Calculated properties

cubic LaCoO3 (Pm-3m) by PW91 -> magnetization M 0.27 μB per atom [experiment: LaCoO3 (perovskite, pseudocubic): saturation moment per atom 0.7 μB (10 K, per Co, at 25 kOe in plane; epitaxial film, tensile-strained on SrTiO3/Si(100), SQUID magnetometry)]
A-type Y$_{2}$O$_{3}$ by GGA-PBEsol -> CBM effective mass 0.78 mₑ
MnBr$_{2}$, atomically thin sheet by GGA-PBEsol (remark: not the ground state) -> electron affinity 4.46 eV
ordered HgS$_{0.5}$Se$_{0.5}$ (No. 160) by PET-OMAD-S (machine-learned potential) -> Hill shear modulus 13.99 GPa, aggregate Young's modulus Y (VRH) 38.58 GPa, stiffness matrix element C11 77.60 GPa, stiffness matrix element C12 42.80 GPa, stiffness matrix element C13 38.29 GPa, stiffness matrix element C33 85.40 GPa
Mg$_{2}$GeSiO$_{6}$ (No. 146) by rigid-ion Morse (force field) -> Hill shear modulus 88.37 GPa, aggregate Young's modulus Y (VRH) 230.2 GPa, stiffness matrix element C11 382.3 GPa, stiffness matrix element C12 158.6 GPa, stiffness matrix element C13 88.76 GPa, stiffness matrix element C33 327.3 GPa
W2S3Se (Cm), +1% biaxial strain in the (100) plane by DFT-LDA -> theoretical E$_{gap}$ 0.79 eV
Ga5AlPAs5 (P3m1), +1.5% uniaxial strain along [1-100] by GFN1-xTB (tight binding) -> E(ε) − E(0) 1.275 meV/atom, tension-positive uniaxial stress 1.201 GPa
Ru4Co3Ni (P4/mmm) by LAK -> magnetization M 1.79 μB per atom
Al$_{3}$Cu (No. 12) by DFT-LDA -> bulk elastic modulus 104 GPa
Ga2BAs3 (P3m1), +1% biaxial strain in the (0001) plane by r2SCAN meta-GGA -> lowest optical-branch frequency at the BZ center (negative for an imaginary mode) 60.43 cm⁻¹
ordered Sn$_{0.625}$Ge$_{0.375}$ (No. 215), -1.2% biaxial strain in the (001) plane by GGA-PBEsol -> near-Fermi-level density of states (DOS, window half-width ≈ 0.2 eV) 0.061 states/eV per atom, E(ε) − E(0) 2.233 meV/atom, mean biaxial stress (tension positive) -0.952 GPa
BaSrTi2O6 (P4/mmm), +3% biaxial strain in the (001) plane, other dimensions held by GGA-PBE -> CBM effective mass 0.63 mₑ
SiC3 (P-4m2), +4.5% biaxial strain in the (001) plane, other dimensions held by GFN1-xTB (tight binding) -> E(ε) − E(0) 63.79 meV/atom, mean biaxial stress (tension positive) 25.19 GPa
hexagonal close-packed Ta by PET-OMat-S (machine-learned potential) -> lowest optical-branch frequency at the BZ center (negative for an imaginary mode) -68.57 cm⁻¹
ZrC$_{2}$ (No. 141) by GGA-PBE -> heat of formation 1.56 eV/atom
PdK$_{2}$Br$_{4}$ (No. 123) by GGA-PBEsol (remark: without LO-TO splitting) -> highest Γ-point phonon frequency 258 cm⁻¹ [experiment: highest zone-centre phonon 254 cm⁻¹ (powder, far-infrared spectrum)]
Ti4Si3C (Fmmm) by r2SCAN meta-GGA -> heat of formation -0.15 eV/atom
Cu$_{2}$RuTa (No. 123) by PET-OMat-S (machine-learned potential) -> heat of formation -0.03 eV/atom
CdAu3 (Pm-3m) by r2SCAN meta-GGA (remark: doubtful) -> near-Fermi-level density of states (DOS, window half-width ≈ 0.2 eV) 0.299 states/eV per atom, average Fermi velocity 11.96 10⁵ m/s
HfTe$_{2}$, atomically thin sheet by GGA-PBE -> lattice parameter a 3.970 Å, average nearest-neighbor distance 2.897 Å, thickness excluding van der Waals radii 3.544 Å
GeSi2 (I-4m2) by GLLB-SC (remark: doubtful) -> CBM effective mass 0.28 mₑ
FePd (No. 221) by GGA-PBE (remark: not the ground state) -> magnetization M 1.70 μB per atom [experiment: FePd (alloy, Fm-3m): saturation moment per atom 1.685 μB (magnetic induction)]
InAlNSb (P3m1) by PBE+D3(BJ) -> lowest optical-branch frequency at the BZ center (negative for an imaginary mode) 60.21 cm⁻¹
ordered In$_{0.5}$Al$_{0.5}$Sb (No. 156) by GGA-PBEsol -> theoretical direct band gap 0.335 eV